crystal, space group, case, method, remark, magnetization M [Bohr magnetons per atom], experimental value
KLaRu2O6, "I-42m, #121", -1.5% biaxial strain in the (001) plane, r2SCAN meta-GGA, -, 0.4, -
ordered VW0.5Mo0.5O4, "P-6m2, #187", -, rev-vdW-DF2, -, 0.1, -
CoAg2Cu, "R3m, #160", -, DFT (PBEsol), -, 0.4, -
BaBi2Mn2O8, "R-3, #148", -, PBE+U, -, 0.0, -
cubic strontium nickel tungstate, "Fm-3m, #225", -, HSE06 hybrid DFT, -, 0.2, -
LiCr8O13, "R-3, #148", -, r2SCAN meta-GGA, -, 1.0, -
PtNi4, "R-3m, #166", -, PW91, -, 0.6, -
Ca4FeTaO8, Cmmm, on the lattice of Sr4FeTaO8, PBE+U, -, 0.4, -
NaLi2FeO3, P42/mnm, -, r2SCAN meta-GGA, -, 0.0, -
RuCo5, C2/m, -, r2SCAN meta-GGA, -, 1.6, -
Fe3SnSi, "R3m, #160", +1% biaxial strain in the (0001) plane, DFT (PBE), -, 1.1, -
Ag3NiB3O7, "P-1, #2", -, PBE+U, -, 0.1, -
CrSnS4, "Cmmm, #65", -, DFT (PBE), -, 0.4, -
Heusler VMn2Al, -, -, WC, doubtful, 0.5, "saturation moment per atom = 0.485 μB (full Heusler, 5 K, magnetisation)"
HoPtBi, F-43m, -, DFT (PBEsol), not the ground state, 1.2, -
TiGa2AlP4, "Pm, #6", on the lattice of InGa2AlP4, r2SCAN meta-GGA, -, 0.1, -
CoMnV2O7, "C2, #5", -, rev-vdW-DF2, -, 0.7, -
Hf2VTiO8, "Pmm2, #25", -, DFT (PBE), -, 0.1, -
CsCl-type cobalt monosilicide, "Pm-3m, #221", -, DFT-LDA, -, 0.1, -
copper chromium disulfide (CuCrS2), "R3m, #160", +1% biaxial strain in the (0001) plane, PBEsol+U, -, 0.8, -
Co2NiCu, "R3m, #160", +1.6% biaxial strain in the (10-10) plane, DFT (PBEsol), -, 0.9, -
FeCrF5, P-1, -, r2SCAN meta-GGA, -, 0.0, -
MgGe2TiTe5, "P3m1, #156", +0.75% shear strain between [1-100] and [0001], rev-vdW-DF2, -, 0.0, -
ordered Ba0.5Ca0.5CrO3, "P4/mmm, #123", -1% biaxial strain in the (001) plane, DFT (PBE), not the ground state; doubtful, 0.4, -
EuCu5Sn, "P6_3/mmc, #194", -, PBE+U, -, 0.0, -
CuIn2SnO6, "P-6m2, #187", -, HSE06 hybrid DFT, -, 0.1, -
PtNiO2, "R-3m, #166", -, DFT (PBE), "not the ground state; doubtful: the run may have ended in a false, metastable or unconverged electronic or spin state", 0.0, -
TiTaCo2Al8, Imm2, +3% biaxial strain in the (001) plane, DFT (PBEsol), -, 0.0, -
CoPt2RuSi4, "Pm, #6", at 6 GPa, LDA (VWN), -, 0.0, -
Nb5Mn5Si6, "P31m, #157", at 6 GPa, DFT (PBE), -, 0.5, -
CoNi3Al4, "Im-3m, #229", "+1% biaxial strain in the (001) plane, other dimensions held", DFT (PBEsol), -, 0.1, -
NiTiF6, "Fm-3m, #225", -, DFT (PBE), -, 0.2, -